Computed values

Compound & Space group & Case & Functional & Remark & Result & experiment \\
\hline
Sr8Zr7VO24 & P-1, triclinic & - & r2SCAN0 & the magnetic order is undecided & net magnetic moment 0.00 μB per atom & - \\
BaGa2B2O7 & Cmcm & - & r2SCAN meta-GGA & - & volume 12.4 Å³ per atom & volume 12.36 Å³/atom (diffraction) \\
CuGePS & R3m, rhombohedral & - & the study of doping limits (r2SCAN, against HSE06's band edges) & - & n-type doping limit below the conduction-band bottom -0.28 eV; p-type doping limit above the valence-band top -0.67 eV & - \\
Zr3ZnGa3 & Cmcm, orthorhombic & (001) facet & r2SCAN meta-GGA & - & work function 4.23 eV & - \\